Simulation summary

| Formula | Symmetry | Case | Functional | Remark | Result | experiment |
|---|---|---|---|---|---|---|
| Sc₂O₃ (scandia) | #167 | (0001)-oriented surface, t_film = 9.4 Å | LDA | - | ionization potential 8.40 eV | - |
| 2H-cadmium iodide | - | isolated sheet, 3 monolayers | HSE06@PBE | - | calculated smallest direct gap 3.367 eV | CdI2 (P63mc): smallest direct gap = 3.8 eV (at an unstated temperature, by optical reflectivity, on a single crystal) |
| hR6-calcium disilicide | - | Al dopant on a Si site (Al_Si) (site 2 of 2), 1 out of 16 | PBEsol | - | density of states within about 0.4 eV of the Fermi level 0.232 states/eV per atom | - |
| AlSb | F-43m | (110) surface, 11.0 Å film | PBEsol+D3 | - | ionization potential 4.73 eV | ionisation energy = 5.22 eV (single crystal, (110) face, 2e+17 carriers per cm³, 300 K, p-type, photoemission threshold) |
| δ-GaSe | P63mc | sheet, 4 layers | HSE06@PBE | - | calculated smallest direct gap 1.815 eV | GaSe (P63mc): band gap = 3.5 eV (film, 1 layer, 77 K, scanning tunnelling spectroscopy) |
| Hf3ZrNb2N6 | P3m1 | O substituting for N (site 2 of 6), 1 in 18 | PBE | - | substitution energy -1.20 eV | - |
| Pt3Se4Te2 | P3m1 | sheet, 1 layer | PBE+D3(BJ) | - | mean distance to the nearest neighbour 2.578 Å; height between the outermost atoms 12.54 Å; lattice constant a 3.851 Å | - |
| C (carbon) | #166 | substitutional P (P_C), 3.12% P doping, +0.5% biaxial strain in the (111) plane | PBEsol | - | lattice constant a 2.528 Å; lattice constant c 6.275 Å; mean distance from the doped site to its 4 nearest neighbours 1.713 Å; change in volume per atom 2.087 % | - |
| Ga₃Se₂S | - | isolated sheet | PET-OMat-S (machine-learned potential) | - | formation energy -0.61 eV/atom | - |
| Al3P2As | P3m1 | Te substituting for As, 1 in 4 | HSEsol | - | calculated widest gap near the Fermi level 1.567 eV; calculated gap between filled and empty levels 0.000 eV | - |
| fcc platinum | - | substitutional Cu (Cu_Pt), 1 out of 27 | PBEsol | - | density of states within about 0.4 eV of the Fermi level 1.462 states/eV per atom | - |
| Pt₂GeSi | #26 | (010)-oriented surface, t_film = 6.1 Å | PBEsol | - | calculated band gap 0.00 eV | - |
| WMoSi₄ | #11 | (010)-oriented surface, t_film = 4.5 Å | PBEsol | - | density of states within about 0.2 eV of the Fermi level 0.653 states/eV per atom | - |
| Be2Al3GaO8 | Pm | neutral Al vacancy (site 1 of 3), 42-atom cell, from the pure elements | PBEsol | doubtful: it includes the strain energy of another functional's geometry | formation energy 12.32 eV | - |
| WSnS₂Se₂ | #156 | neutral vacant Se site (Va_Se) (next to 3 W), 24-atom supercell | revPBE | - | density of states within about 0.4 eV of the Fermi level 0.373 states/eV per atom | - |
| K2AgBi | Cmcm | - | BLYP | - | calculated band gap 0.76 eV | - |